Calculations on the (11-20) surface of ZrInSeS (R3m) (5.4 Å film) with r²SCAN yield a work function of 4.16 eV. Calculations on the (110) surface of NbRu2Fe (P4/mmm) (11.0 Å film) with LDA yield a work function of 4.92 eV. Calculations on a (110)-oriented surface of Heusler MnCu$_{2}$In (8.6 Å slab) with PBEsol+SOC yield a work function of 4.41 eV. Calculations on a (10-10)-oriented film of MgScCu$_{2}$ (approximately 11 Å thick, indexed in the unit cell of the ordered structure) with r²SCAN yield a work function of 3.72 eV. With r²SCAN, we obtain for a (010)-oriented film of MnCr$_{2}$TaO$_{8}$ (approximately 10 Å thick, indexed in the unit cell of the ordered structure) (remark: not the ground state) a work function of 6.69 eV. Calculations on a (100)-oriented surface of monoclinic V$_{5}$Pd$_{7}$ (C2/m) (4.1 Å slab) with r²SCAN (remark: doubtful: the cells may be in different spin or electronic states, so their differences needn't come from the stated change) yield a work function of 4.29 eV. Calculations on a nanosheet of rhombohedral In$_{3}$Se$_{4}$ (R-3m) (1-layer) with r2SCAN+D3(BJ)-ATM+SOC (remark: doubtful) yield a work function of 5.09 eV. Calculations on a (0001)-oriented surface of rhombohedral Pt$_{3}$Zn$_{2}$ (R-3m) (10.6 Å slab) with BEEF-vdW yield a work function of 5.30 eV. Calculations on a (100)-oriented surface of tetragonal Mg$_{2}$Ag$_{2}$In (P4/mbm) (11.3 Å slab) with HSE06 yield a work function of 3.68 eV. With HSE06, we obtain for substitutional Br on the Se site in a sheet of ordered GeSe$_{0.5}$Te$_{0.5}$ (doped with 11.1% bromine, biaxially strained in-plane by +0.75%) (remark: doubtful) a work function of 3.35 eV. Calculations on a (001)-oriented surface of tetragonal RuAl$_{2}$ (I4/mmm) (8.4 Å slab) with mTASK yield a work function of 2.04 eV. Calculations on a (100)-oriented surface of tetragonal YAg$_{2}$GaAl (P4/nmm) (8.3 Å slab) with optB88-vdW yield a work function of 3.93 eV. With PBEsol, we obtain for a (0001)-oriented film of TaNi$_{3}$ (thickness ≈ 13 Å) a work function of 5.07 eV. With optPBE-vdW, we obtain for a (010) film of NiV2Se4 (about 8 Å thick) a work function of 5.07 eV. With PBEsol, we obtain for a (001)-oriented surface of tetragonal VPd$_{2}$NiGe$_{2}$ (P-4m2) (6.6 Å slab) a work function of 4.66 eV. Calculations on the (100) surface of Ti2RuCoSi2 (Pmn21) (5.7 Å film) with PBEsol yield a work function of 4.55 eV. With PBEsol, we obtain for a (11-20)-oriented surface of rhombohedral Au$_{2}$AgZn (R-3m) (8.6 Å slab) a work function of 4.53 eV. Calculations on a (010)-oriented surface of orthorhombic HfWTi$_{2}$O$_{8}$ (Cmmm) (10.0 Å slab) with HSE06 yield a work function of 4.04 eV. With HSE06, we obtain for a (100)-oriented surface of orthorhombic NiTi (Pnma) (10.2 Å slab) a work function of 3.09 eV. Calculations on the (001) surface of K2IrO4 (C2/m) (11.6 Å film) with BEEF-vdW yield a work function of 3.38 eV. With r2SCAN+D3(BJ)+SOC, we obtain for a (100)-oriented surface of tetragonal Zr$_{4}$RhGa (I422) (13.3 Å slab) a work function of 3.31 eV. With MS1, we obtain for a (101)-oriented film of Mg$_{4}$GaSn (thickness ≈ 11 Å, indexed as {111} in the underlying cubic cell, Al substituted for the outermost Mg) a work function of 3.96 eV. Calculations on a (100)-oriented surface of tetragonal SrMg$_{2}$Zn$_{2}$ (I4/mmm) (11.0 Å slab) with HSE06 yield a work function of 3.28 eV. With r2SCAN+rVV10, we obtain for the (110) surface of Ta8Ni (I4/mmm) (6.7 Å film) a work function of 4.97 eV. Calculations on a (110)-oriented surface of tetragonal Zr$_{4}$RuRh (P4/mmm) (9.3 Å slab) with r²SCAN yield a work function of 3.87 eV. With WC, we obtain for a (010)-oriented surface of monoclinic La$_{6}$NSe$_{3}$S$_{2}$ (C2/m) (6.1 Å slab) a work function of 2.56 eV. With HSE06, we obtain for a (100) film of Co3Si (about 8 Å thick, with Fe for the outermost Co) (remark: doubtful: the cells may differ in a second way, such as a distortion that only some of them made, so their differences needn't come from the stated change) a work function of 4.65 eV. With LDA, we obtain for a (11-20)-oriented film of Mg$_{2}$YAs$_{2}$ (approximately 11 Å thick, indexed in the unit cell of the ordered structure) a work function of 3.57 eV. With HSE06, we obtain for the (110) surface of MgPd2Cu (Fm-3m) (10.7 Å film) a work function of 4.14 eV. With PBEsol, we obtain for a (100)-oriented surface of tetragonal BaPdSi$_{3}$ (I4mm) (4.4 Å slab) a work function of 3.56 eV. In the lab, Te (P3121) shows a work function of 4.95 eV. Calculations on a (0001)-oriented surface of trigonal tellurium (P3$_{1}$21) (7.9 Å slab) with WC yield a work function of 5.03 eV. Calculations on a (0001)-oriented surface of trigonal In$_{2}$Sn$_{7}$ (P-31m) (8.6 Å slab) with HSE06 yield a work function of 3.76 eV.